Computed values

Experiment gives Fe3Al (Fm-3m) a formation enthalpy of -78 kJ/mol, or -0.202 eV/atom (assessed experimental data). According to DFT (PBEsol), Fe3Al (I4/mmm) (spins ferromagnetic) has a heat of formation of -0.19 eV/atom.
According to MACE-MPA-0 (machine-learned potential), SrZnSSe (R3m) has a heat of formation of -1.18 eV/atom.
According to r2SCAN+rVV10, Sr3Bi2Se6 (R-3m) (remark: doubtful: it includes the strain energy of another functional's geometry) has a heat of formation of -1.47 eV/atom.
At the r2SCAN+rVV10 level, RhCo2Cu2Al (Imm2) (remark: doubtful: it includes the strain energy of another functional's geometry) shows a heat of formation of -0.01 eV/atom.
According to WC, NbIrSi (P-62m) (remark: doubtful: it includes the strain energy of another functional's geometry) has a heat of formation of -0.78 eV/atom.
At the DFT-LDA level, ScSeCl (Pmmn) shows a heat of formation of -2.02 eV/atom.
According to r2SCAN meta-GGA, ScTi3Bi2P2 (P-6m2) (P3m1 order with 28% unlike pairs) (remark: doubtful: a label or description may not fit the structure that was computed) has a heat of formation of -0.94 eV/atom.
Measurements on Co2MnGa (Fm-3m) find a formation enthalpy of -120 kJ/mol (powder, 298 K, high-temperature direct synthesis calorimetry). According to DFT (PBEsol), Co2MnGa (Pm-3m) has a heat of formation of -0.20 eV/atom.
At the RPA@r2SCAN level, Ag2Al3 (P-3m1) shows a heat of formation of 0.06 eV/atom.
According to optB88-vdW, C6H8N3O5Re (P-1) (remark: doubtful: it includes the strain energy of another functional's geometry) has a heat of formation of -0.61 eV/atom.
According to PBE+U, La3Co2O7 (Cmcm) has a heat of formation of -2.90 eV/atom.
At the SCAN level, TaAu (P4/mmm) (remark: doubtful: it includes the strain energy of another functional's geometry) shows a heat of formation of -0.16 eV/atom.
At the r2SCAN meta-GGA level, Au7Cu2In2 (C2/m) shows a heat of formation of -0.04 eV/atom.
At the r2SCAN meta-GGA level, Cd2SnGeSb4 (Ama2) shows a heat of formation of 0.00 eV/atom.
According to DFT (PBEsol), NpCuSe2 (P21/c) has a heat of formation of -0.66 eV/atom.
At the SevenNet-l3i5 (machine-learned potential) level, SrPd2GeP (I4mm) shows a heat of formation of -0.79 eV/atom.
At the r2SCAN meta-GGA level, VBSbO (P4/nmm) shows a heat of formation of -0.42 eV/atom.
According to RPA@r2SCAN, In4BiS3 (I4/mmm) has a heat of formation of -0.43 eV/atom.
At the DFT (PBEsol) level, CaSr2RhO5 (Immm) shows a heat of formation of -2.19 eV/atom.
At the DFT-LDA level, In3BP4 (R3m) (remark: doubtful: it includes the strain energy of another functional's geometry) shows a heat of formation of 0.06 eV/atom.
According to MACE-MPA-0 (machine-learned potential), LaCuSe3 (R-3c) has a heat of formation of -0.99 eV/atom.
According to TPSS, Pb2MoWO8 (I-4) (remark: doubtful: it includes the strain energy of another functional's geometry) has a heat of formation of -1.80 eV/atom.
According to r2SCAN meta-GGA, V3Rh3Co2 (Immm) (remark: doubtful: it includes the strain energy of another functional's geometry) has a heat of formation of -0.24 eV/atom.
According to DFT (PBEsol), TiV3Co4Si4 (Pm) has a heat of formation of -0.72 eV/atom.
According to PET-OMat-S (machine-learned potential), AgCu3Zn4 (P4/mmm) has a heat of formation of -0.06 eV/atom.
At the MACE-MPA-0 (machine-learned potential) level, La2FeTiSe6 (Fm-3m) shows a heat of formation of -1.11 eV/atom.
According to HSE06 hybrid DFT, Pb4CdS5 (I4) has a heat of formation of -0.55 eV/atom.
At the WC level, Al4Ti3O12 (R-3) (remark: doubtful: it includes the strain energy of another functional's geometry) shows a heat of formation of -3.13 eV/atom.
According to DFT (PBEsol), Ag9InSn2 (P-6m2) has a heat of formation of 0.06 eV/atom.
At the SevenNet-l3i5 (machine-learned potential) level, Li5AgSe4 (C2/m) shows a heat of formation of -0.83 eV/atom.
According to r2SCAN meta-GGA, PtAgCu2 (P2/m) (remark: doubtful: it includes the strain energy of another functional's geometry) has a heat of formation of -0.01 eV/atom.
At the HSE06 hybrid DFT level, ScGaAl2N4 (Cm) shows a heat of formation of -1.28 eV/atom.